* Al3AsSb2 [P3m1]: BLYP mean atomic volume 30 A^3/atom
* Cu2GeS2Se [Imm2]: HISS mean atomic volume 19 A^3/atom
* InCu [Cmcm]: DFT (PBEsol) mean atomic volume 17 A^3/atom
* K5CuO2Te [P4/mmm]: DFT (PBEsol) mean atomic volume 28 A^3/atom
* BaMgCdGe2 [F222]: hybrid DFT (HSE06) mean atomic volume 25 A^3/atom
* Si7C [Amm2], -1% biaxial strain in the (010) plane: MACE-MPA-0 (machine-learned potential) mean atomic volume 17 A^3/atom
* Zr2Hf2CoIrSi4 [C222]: DFT (r2SCAN) mean atomic volume 17 A^3/atom
* AgGaSe2 [P3m1]: DFT (r2SCAN) mean atomic volume 25 A^3/atom [lab value: AgGaSe2 (I-42d): volume 24.26 Å³/atom (diffraction)]
* Mg4PtZnGe2 [P-6m2]: DFT (PBEsol) mean atomic volume 18 A^3/atom
* HfMg5 [P2/m]: r2SCAN+rVV10 mean atomic volume 22 A^3/atom
* BaLaCuO4 [I4mm], +3% biaxial strain in the (001) plane: hybrid DFT (HSE06) (remark: doubtful: it relaxed to a cell whose proportions differ from the given one's by over 8%) mean atomic volume 14 A^3/atom
* SnCl3 [C2/m], at 8 GPa: DFT (LDA) (remark: doubtful: the cells may differ in a second way, such as a distortion that only some of them made, so their differences needn't come from the stated change) mean atomic volume 21 A^3/atom
* Cu2HfSe3 [P21/m]: DFT (r2SCAN) mean atomic volume 21 A^3/atom
* ordered NbS1.25Se0.75 [P3m1]: GFN1-xTB (tight binding) mean atomic volume 16 A^3/atom
* TiPd2In [Fm-3m]: r2SCAN-L mean atomic volume 17 A^3/atom
* HfSe2 [R-3m]: r2SCAN+D3(BJ) mean atomic volume 26 A^3/atom
* RuRh2Al3 [P4/mmm]: DFT (r2SCAN) mean atomic volume 13 A^3/atom
* ordered Cs0.75Rb1.25S [Pm]: DFT (PBEsol) mean atomic volume 36 A^3/atom
* LaIrAl6 [P4/mmm]: PET-OMAD-S (machine-learned potential) mean atomic volume 19 A^3/atom
* Hg2SnGeP4 [I-4]: vdW-DF3-opt1 mean atomic volume 24 A^3/atom
* ZnHfO3 [R3c]: DFT (r2SCAN) mean atomic volume 12 A^3/atom
* SnSi3Ge6 [Cm]: GFN1-xTB (tight binding) mean atomic volume 24 A^3/atom
* β-Sn3N4: DFT (PBEsol) mean atomic volume 17 A^3/atom
* TaRhNi4 [F-43m], -0.75% biaxial strain in the (001) plane: BLYP mean atomic volume 13 A^3/atom